According to PET-OMAD-S (machine-learned potential), low cristobalite (silicon(IV) oxide) has an arithmetic mean of the Voigt and Reuss shear moduli of 37.50 GPa, an E_VRH of 54.48 GPa, an elastic stiffness c11 of 49.05 GPa, an elastic stiffness c12 of 2.77 GPa, an elastic stiffness c13 of -8.82 GPa and an elastic stiffness c33 of 39.87 GPa. In experiments on it, the shear modulus is 39.1 GPa (low cristobalite), the Young's modulus is 65.2 GPa (single crystal, Brillouin scattering), the C11 is 59.4 GPa (single crystal, Brillouin scattering), the C12 is 3.8 GPa (single crystal, Brillouin scattering), the C13 is -4.4 GPa (Brillouin scattering) and the C33 is 42.4 GPa (single crystal, Brillouin scattering).
According to HSE06, cubic silver orthothiophosphate (Ag3PS4) (P-43m) has an electron effective mass m* of 0.36 m₀.